Calculated properties

GGA-PBEsol run on MnRhGe (P-62m), uniaxially strained by -2% along [1-100] finished: unit cell dimension a = 6.389 Å, c = 3.596 Å, ρ = 8.924 g/cm³, ⟨d_NN⟩ = 2.489 Å, minimum first-shell distance around Rh = 2.415 Å, first-shell Rh bond distance (max.) = 2.448 Å [observed: unstrained MnRhGe (C22 type, P-62m): a = 6.55, c = 3.56 Å]
GGA-PBE run on MnSiP (Cmce) finished: unit cell dimension a = 9.812 Å, b lattice parameter = 7.742 Å, c = 7.832 Å
PBE+D3(BJ) run on TaMo3Se8 (P-6m2), +1.6% biaxial strain in the (0001) plane finished: unit cell dimension a = 3.370 Å, c = 25.21 Å, ρ = 7.371 g/cm³, ⟨d_NN⟩ = 2.556 Å, minimum first-shell distance around Se = 2.546 Å, first-shell Se bond distance (max.) = 2.584 Å
PBE+D3(BJ) run on CaSn2ZnO4 (I4mm), ε_biax = +2% in the (001) plane finished: unit cell dimension a = 5.669 Å, c = 8.835 Å, ρ = 4.759 g/cm³, ⟨d_NN⟩ = 2.106 Å, minimum first-shell distance around Zn = 2.015 Å, first-shell Zn bond distance (max.) = 2.015 Å
GGA-PBEsol run on alumotantite (AlTaO4), ε_biax = +0.5% in the (001) plane finished: unit cell dimension a = 4.497 Å, b lattice parameter = 11.35 Å, c = 4.747 Å, ρ = 7.453 g/cm³, ⟨d_NN⟩ = 1.892 Å, minimum first-shell distance around Al = 1.878 Å [observed: AlTaO4 (Pbcn): a = 4.473, b = 11.308, c = 4.775 Å (diffraction, on the paper's own axes); unstrained AlTaO4 (alumotantite, Pbcn): density 7.47 g/cm³]
GGA-PBEsol run on HfCo6Ge3Si3 (P-6m2) finished: unit cell dimension a = 4.914 Å, c = 7.630 Å, ρ = 8.680 g/cm³, ⟨d_NN⟩ = 2.392 Å, minimum first-shell distance around Co = 2.356 Å, first-shell Co bond distance (max.) = 2.560 Å
r2SCAN meta-GGA run on B2 ZrCu finished: unit cell dimension a = 3.255 Å, ρ = 7.454 g/cm³, ⟨d_NN⟩ = 2.819 Å, minimum first-shell distance around Zr = 2.819 Å, first-shell Zr bond distance (max.) = 2.819 Å [observed: a = 3.262 Å (CsCl type); ZrCu (amorphous): density 7.3 g/cm³]
r2SCAN meta-GGA run on Hf2TiMoSi4 (Pmmm), under 4 GPa pressure finished: unit cell dimension a = 3.652 Å, b lattice parameter = 4.500 Å, c = 7.484 Å, ρ = 8.279 g/cm³, ⟨d_NN⟩ = 2.582 Å, minimum first-shell distance around Mo = 2.560 Å
GGA-PBEsol run on LiVF3 (R-3), ε_biax = -4.5% in the (0001) plane finished: unit cell dimension a = 4.605 Å, c = 15.58 Å, ρ = 4.000 g/cm³, ⟨d_NN⟩ = 1.910 Å, minimum first-shell distance around Li = 1.878 Å, first-shell Li bond distance (max.) = 2.067 Å
GGA-PBE run on HfGeTi2O8 (P422), under 10 GPa pressure finished: unit cell dimension a = 4.915 Å, c = 4.811 Å, ρ = 6.784 g/cm³, ⟨d_NN⟩ = 1.916 Å, minimum first-shell distance around Hf = 2.151 Å, first-shell Hf bond distance (max.) = 2.151 Å
r2SCAN meta-GGA run on MgCdZnO3 (Cm), ε_biax = +1.5% in the (001) plane finished: unit cell dimension a = 12.53 Å, b lattice parameter = 3.391 Å, c = 7.864 Å, ρ = 5.156 g/cm³, ⟨d_NN⟩ = 2.009 Å, minimum first-shell distance around Mg = 1.954 Å
GGA-PBE run on Cs4SnPI3 (P-6m2), uniaxially strained by +0.5% along [0001] finished: unit cell dimension a = 11.01 Å, c = 5.023 Å, ρ = 3.345 g/cm³, ⟨d_NN⟩ = 3.499 Å, minimum first-shell distance around Cs = 3.546 Å, first-shell Cs bond distance (max.) = 4.345 Å